First-principles data

According to WC, ordered Si₀.₂₅Ge₀.₇₅O₂ in P3 (remark: doubtful: it includes the strain energy of another functional's geometry) has an E_form of -1.86 eV per atom. At the PBE+D3(BJ) level, SnGeSb₄Te₈ in Cm shows an E_form of -0.14 eV per atom. At the DFT (LDA) level, MoSe2 in P21/m (remark: doubtful: it includes the strain energy of another functional's geometry) shows an E_form of -0.60 eV per atom. In the lab, MoSe2 (P63/mmc) shows a formation enthalpy of -234.2 kJ/mol, or -0.8091 eV/atom (powder, 298.15 K, fluorine-combustion calorimetry). At the DFT (PBE) level, NaYS₂ (sodium yttrium sulfide) in R3̄m shows an E_form of -1.89 eV per atom.